First-principles data

Calculations on NaGeON [Pna21] with hybrid DFT (HSE06) yield an E_form of -0.96 eV/atom.

With hybrid DFT (HSE06), we obtain for monoclinic TlBa2BiO6 [P21/c, monoclinic] a calculated VBM–CBM gap of 0.62 eV.

With DFT (r2SCAN), we obtain for a (001) slab of tetragonal TaAu2 [P4/nmm, tetragonal] a workfunction of 4.91 eV.

Calculations on trigonal MgAl2Ge2 [P-3m1, trigonal] with DFT (r2SCAN) yield an E_form of -0.13 eV/atom.

With DFT (r2SCAN), we obtain for orthorhombic niobium digermanide (NbGe2) [Fddd, orthorhombic] a cell volume per atom of 16.3 Å³/atom.

Calculations on orthorhombic FeIn2CrO6 [Ibca, orthorhombic] with hybrid DFT (HSE06) yield a maximum atomic magnetic moment μ_max of 4.03 μB, a saturation magnetic polarisation J_s of 0.00 T and an energy change from FM to the most stable non-FM ordering of -17 meV per magnetic atom.

Calculations on monoclinic Rb2GdScO4 [P2/m, monoclinic] with an estimate of Ce³⁺'s light (PBEsol ΔSCF and a learned potential's force constants) yield an estimated Ce³⁺ Stokes shift of 0.25 eV and an estimated bandwidth of each component of the Ce³⁺ emission doublet at 300 K of 217 meV.

With hybrid DFT (HSE06), we obtain for rhombohedral Gd3ErTi4O14 [R-3m, rhombohedral] (remark: 4f levels left out) a calculated VBM–CBM gap of 4.42 eV.

With derived from r2SCAN, and from the RPA on the lowest face (on RPBE's orbitals, with r2SCAN's relaxation), we obtain for YZrNi2 [Amm2] a shear modulus × atomic spacing / surface energy (RPA) of 5.0.

Calculations on triclinic Cs8Pb7SnO12 [P1, triclinic] with hybrid DFT (HSE06) yield a calculated direct gap E_g^dir of 2.86 eV, a calculated fundamental gap including spin–orbit effects of 2.81 eV, a density ρ of 4.88 g/cm³ and a formation energy ΔE_cp relative to the most competing phases of 43 meV per atom.

With DFT (r2SCAN), we obtain for a (010) slab of triclinic EuBi11O11(SO3)6F [P1, triclinic] a surface energy γ of 0.38 J/m².

Calculations on orthorhombic BaCdSe2 [Pnma, orthorhombic] with LAK yield a cell volume per atom of 32.1 Å³/atom.

With DFT (PBEsol), we obtain for rhombohedral NaHf3N4 [R-3m, rhombohedral] a density ρ of 10.49 g/cm³, a formation energy ΔE_cp relative to the most competing phases of 20 meV per atom and a total density of states (TDOS) at E_F of 0.15 per eV per atom.

With DFT (r2SCAN), we obtain for orthorhombic Cd2ZnBeSe4 [Pmn21, orthorhombic] a density ρ of 5.33 g/cm³ and a cohesive energy of 2.99 eV/atom.

Calculations on NbAl12 [Im-3] with DFT (r2SCAN) yield a density ρ of 3.12 g/cm³, a formation energy ΔE_cp relative to the most competing phases of 84 meV per atom, a cohesive energy of 3.87 eV/atom and a total density of states (TDOS) at E_F of 0.53 per eV per atom.

With HSEsol, we obtain for tetragonal ZnAl32Sn15Te16 [P-4, tetragonal] an E_form of -0.13 eV/atom.

Calculations on orthorhombic Ta18N29 [Amm2, orthorhombic] with DFT (r2SCAN) yield a bulk modulus of 244 GPa.

Calculations on cubic Sr4Sb6O19 [I23, cubic] with hybrid DFT (HSE06) yield a calculated VBM–CBM gap of 3.43 eV.

Calculations on a (001) slab of tetragonal Hf7Zr8WO32 [I-42m, tetragonal] with DFT (r2SCAN) yield a surface energy γ of 1.41 J/m².

Calculations on the H interstitial (H_{i}) in tetragonal Cd3GeTe4 [I-42m, tetragonal] with r2SCAN+rVV10, against HSE06's band edges yield an acceptor level above the VBM of 0.45 eV, a trap depth of the deepest defect level, relative to the nearest band edge of 0.45 eV and a formation energy of interstitial H⁺ with the Fermi level at the valence band maximum of 1.23 eV.

Calculations on Zr11C10O2 [P-3m1] with DFT (PBEsol) yield a density ρ of 6.65 g/cm³, a formation energy ΔE_cp relative to the most competing phases of 46 meV per atom and a total density of states (TDOS) at E_F of 0.11 per eV per atom.

With DFT (r2SCAN), we obtain for tetragonal TiMo2Au [P4/mmm, tetragonal] an E_form of -0.24 eV/atom.

With DFT (r2SCAN), we obtain for tetragonal Ti4Au2Al3 [I4/mmm, tetragonal] an E_form of -0.42 eV/atom.

Experimentally, K2Si4O9 (phase not stated) has a density of 2.335 g/cm³. With DFT (r2SCAN), we obtain for K2Si4O9 [P63/m] a density ρ of 3.08 g/cm³, a formation energy ΔE_cp relative to the most competing phases of -6 meV per atom and a cohesive energy of 5.92 eV/atom.

Calculations on a (010) slab of orthorhombic GaVI2Br [Cmcm, orthorhombic] with HSE06, as a correction to r2SCAN+rVV10 (remark: about 0.6 eV less on a face of like energy; the crystal distorts in a learned potential) yield a HSE06 ionisation potential (IP) of 6.16 eV and an E_vac − E_C (HSE06) of 3.81 eV.

With DFT (r2SCAN), we obtain for a (001) slab of orthorhombic Zr2IrPtAuHg [Amm2, orthorhombic] a surface energy γ of 1.62 J/m².

With DFT (r2SCAN), we obtain for tetragonal Ru5OsAl7 [I4mm, tetragonal] a total magnetic moment per atom of 0.00 μ_B/atom.

Calculations on MnNb3O6 [C2/m] with DFT (r2SCAN) yield a modulus of elasticity in shear of 83 GPa and a modulus of elasticity of 218 GPa.

Calculations on stannite Cu2ZnGeTe4 with r2SCAN+rVV10 yield a cell volume per atom of 26.8 Å³/atom.

Calculations on a dilute solid solution of oxygen in monoclinic Sc4Hf2C5 [C2/m, monoclinic] with DFT (PBEsol) yield a solution energy of O on the C site of -6.79 eV, a solution energy of O on the C site at saturation of -0.24 eV and a change in supercell volume on replacing one carbon atom with oxygen of -4.5 Å³.

Calculations on BeSnN2 [Pna21] with r2SCAN+rVV10 yield a total magnetic moment per atom of 0.00 μ_B/atom.

With DFT (r2SCAN), we obtain for hexagonal ScTaFe4 [P-6m2, hexagonal] a modulus of elasticity in shear of 91 GPa and a modulus of elasticity of 227 GPa.